{"compound": "monoclinic Dy3OsSi3", "space_group": "C2/m, monoclinic", "method": "DFT-r2SCAN", "remark": "4f moments left out; the magnetic order is undecided", "largest atomic moment [μB]": 0.09, "magnetisation [T]": 0.04, "size of the spin polarisation at Fermi level [%]": 38}
{"compound": "cubic Cd32SnTe31", "space_group": "P-43m, cubic", "method": "r2SCAN+rVV10", "largest atomic moment [μB]": 0.33, "magnetisation [T]": 0.01}
{"compound": "trigonal La9Al3N2", "space_group": "P-3m1, trigonal", "method": "DFT-r2SCAN", "remark": "the magnetic order is undecided", "largest atomic moment [μB]": 0.05, "magnetisation [T]": 0.04, "size of the spin polarisation at Fermi level [%]": 2}
{"compound": "monoclinic Sr2CoCrO6", "space_group": "Cm, monoclinic", "method": "r2SCAN+U", "largest atomic moment [μB]": 2.83, "magnetisation [T]": 0.00, "lead of parallel spins over the best other order [meV per magnetic atom]": -19}
{"compound": "Cs4Fe2O5", "space_group": "C2/c", "method": "r2SCAN+U", "largest atomic moment [μB]": 3.61, "magnetisation [T]": 0.00, "lead of parallel spins over the best other order [meV per magnetic atom]": -136}
{"compound": "NbFeB3", "space_group": "Cmcm", "method": "DFT-r2SCAN", "largest atomic moment [μB]": 1.82, "magnetisation [T]": 0.00, "size of the spin polarisation at Fermi level [%]": 0.00, "lead of parallel spins over the best other order [meV per magnetic atom]": -53}
{"compound": "monoclinic Sr2Ag(AsO4)2", "space_group": "C2/m, monoclinic", "method": "DFT-r2SCAN", "largest atomic moment [μB]": 0.45, "magnetisation [T]": 0.00, "lead of parallel spins over the best other order [meV per magnetic atom]": -37}
{"compound": "tetragonal Zr5Co4Ni", "space_group": "P4/mmm, tetragonal", "method": "DFT-r2SCAN", "largest atomic moment [μB]": 1.54, "magnetisation [T]": 0.00, "size of the spin polarisation at Fermi level [%]": 0.00, "lead of parallel spins over the best other order [meV per magnetic atom]": -7}
{"compound": "infinite-layer CaCuO2", "method": "r2SCAN+rVV10", "largest atomic moment [μB]": 0.47, "magnetisation [T]": 0.00, "lead of parallel spins over the best other order [meV per magnetic atom]": -39, "lab value": "ordered moment = 0.51 μB (for Cu)"}
{"compound": "hexagonal UMn6Ge6", "space_group": "P6/mmm, hexagonal", "method": "DFT-r2SCAN", "remark": "the magnetic order is undecided", "largest atomic moment [μB]": 2.64, "magnetisation [T]": 0.73, "size of the spin polarisation at Fermi level [%]": 15, "lead of parallel spins over the best other order [meV per magnetic atom]": -23}
{"compound": "cubic diiron trioxide", "space_group": "Ia-3, cubic", "method": "r2SCAN+U", "largest atomic moment [μB]": 3.97, "magnetisation [T]": 0.00, "lead of parallel spins over the best other order [meV per magnetic atom]": -126, "lab value": "ordered moment = 4.02 μB (for Fe, 10 K, neutron powder diffraction); Fe2O3 (γ): saturation magnetisation = 0.478 T (298 K)"}
{"compound": "Mg2Ru3O8", "space_group": "C2/m", "method": "DFT-r2SCAN", "largest atomic moment [μB]": 1.21, "magnetisation [T]": 0.00, "lead of parallel spins over the best other order [meV per magnetic atom]": -16}